First-principles data

Task: estimate the r²SCAN result for monoclinic CoMnSi2 [P2_1].
Answer: bulk modulus 206 GPa

Q: What does r2SCAN+rVV10 give for Ge2SiSe4Br4 [P2221]?
A: The bulk modulus is 11 GPa.

Task: estimate the r²SCAN result for monoclinic CdMgBi2CaI2Br10 [C2].
Answer: bulk modulus 10 GPa

Task: estimate the r²SCAN result for NdIr2Si2 [P4/nmm].
Answer: bulk modulus 186 GPa

Task: estimate the r²SCAN result for monoclinic aluminum orthoborate [C2/c].
Answer: bulk modulus 266 GPa
When AlBO3 (R-3c) is measured, the bulk modulus is 207.2 GPa (synchrotron powder XRD in a diamond anvil cell at room temperature).

Task: estimate the r²SCAN result for tetragonal Hf3NiS6 [I4_1/amd].
Answer: bulk modulus 86 GPa

Q: What does r2SCAN+rVV10 give for monoclinic Hf20CsHTe8 [Pm]?
A: The bulk modulus is 36 GPa.

Q: What does r²SCAN give for orthorhombic In3Ir [Cmcm]?
A: The bulk modulus is 101 GPa.

Task: estimate the r²SCAN result for cubic PaK2SbO6 [Fm-3m].
Answer: bulk modulus 160 GPa

Task: estimate the r²SCAN result for cubic GaFe6Ge [Fm-3m].
Answer: bulk modulus 155 GPa

Q: What does r²SCAN give for tetragonal AlTlRh2 [P4/mmm]?
A: The bulk modulus is 163 GPa.

Task: estimate the r²SCAN result for trigonal Al3PtNi2 [P-3m1].
Answer: bulk modulus 185 GPa